DFT results

* Sn2SiGe3(100) slab (space group Imm2), 8.3 Å film, hydrogen-capped: PBEsol ionization potential (IP) 4.39 eV
* GaAlNP(11-20) slab (space group R3m), 5.3 Å film: HSEsol ionization potential (IP) 5.93 eV
* wurtzite aluminum phosphide(11-20) slab, 9.7 Å film: r²SCAN ionization potential (IP) 6.08 eV
* As2Se3 (arsenic triselenide) (space group R-3m), 2D form, 2 layers: PBE+D3(BJ) ionization potential (IP) 5.12 eV
* SrMgSeTe(11-20) slab (space group R3m), 6.5 Å film: HSE06 ionization potential (IP) 4.79 eV
* Bi2Sb2SeTe5 (space group Pm), sheet, 1 layer: PBE+D3(BJ) (remark: doubtful) ionization potential (IP) 5.14 eV
* β-GaS (space group P63/mmc), sheet, 1 layer: HSE06@PBE ionization potential (IP) 6.80 eV [measured: GaS (P63/mmc): ionisation energy 6.5 eV (ultraviolet photoemission in ultrahigh vacuum)]
* MoSSe (space group P3m1), 2D form, 4 layers: PBE+D3(BJ) (remark: doubtful) ionization potential (IP) 5.85 eV
* ordered AlTe0.5Se0.5, neutral Te vacancy (V_Te) in a sheet, 36-atom cell: PBEsol (remark: doubtful) ionization potential (IP) 5.35 eV
* NaBiS2 (sodium bismuth sulfide) (space group Fdd2), (100) facet, 10.2 Å film: LDA ionization potential (IP) 4.92 eV
* MgZn2O3(010) slab (space group Imm2), 9.7 Å film: PBE ionization potential (IP) 6.25 eV
* ZrTe5 (zirconium pentatelluride) (space group Cmcm), 2D form, 2 layers: LDA (remark: doubtful: the k-points may have missed a band edge, or a crossing of bands) ionization potential (IP) 4.65 eV
* ordered AlP0.5Sb0.5(11-20) slab (space group R3m), 8.2 Å film: rSCAN ionization potential (IP) 5.41 eV
* α-cadmium diphosphide(010) slab, 11.0 Å film: PBE+D3(BJ) ionization potential (IP) 4.87 eV
* CdZnS2, (11-20) film, about 8 Å thick (on the ordered crystal's own axes), with Te for the outermost S: PBE ionization potential (IP) 5.81 eV
* ZnSiN2 (zinc silicon nitride) (space group P3m1), (11-20) facet, 9.2 Å film: PBE ionization potential (IP) 5.13 eV
* ordered Mg0.5Zn0.5O(11-20) slab (space group P-6m2), 8.8 Å film: PBE ionization potential (IP) 4.91 eV
* MgBe3O4(11-20) slab (space group P3m1), 7.2 Å film: LDA ionization potential (IP) 6.32 eV
* Mg2Pt3O8(0001) slab (space group R-3m), 14.5 Å film: PBE ionization potential (IP) 6.65 eV
* Na3ScCl6(010) slab (space group P21/c), 14.4 Å film: RPBE ionization potential (IP) 6.71 eV
* corundum-type indium oxide(0001) slab (space group R-3c), 9.7 Å film: PBEsol ionization potential (IP) 6.58 eV [measured: In2O3 (Ia-3): ionisation energy 8.15 eV]
* BaZnF4 (barium zinc fluoride) (space group Cmc21), (110) facet, 4.0 Å film: RPBE ionization potential (IP) 6.62 eV
* CuPt-ordered In0.5Ga0.5Sb(11-20) slab (space group R3m), 4.5 Å film: HSE06 ionization potential (IP) 5.24 eV
* CdF2 (cadmium fluoride), 2D form: HSE06 ionization potential (IP) 10.32 eV
* BAlAsSb(11-20) slab (space group R3m), 3.8 Å film: RPBE ionization potential (IP) 5.19 eV
* polar orthorhombic zirconia(100) slab, 5.3 Å film: PBEsol ionization potential (IP) 7.36 eV
* Ga5AlAs6 (space group Cm), (010) surface, 6.1 Å film: HSE06@PBE ionization potential (IP) 5.48 eV
* PtS (platinum(II) sulfide), film with its surfaces parallel to the (101) planes, about 9 Å thick, with Se for the outermost S: SCAN ionization potential (IP) 5.36 eV
* LaOBiSeS, sheet: PBE ionization potential (IP) 5.23 eV
* orthorhombic zinc monoantimonide(001) slab, 12.3 Å film: HSE06@PBE ionization potential (IP) 4.84 eV
* Ta2O5 (tantalum pentoxide) (space group Cmmm), (010) facet, 6.5 Å film: HSE06@PBE ionization potential (IP) 6.83 eV
* GaAl3PAs3(11-20) slab (space group R3m), 8.0 Å film: PBE ionization potential (IP) 5.36 eV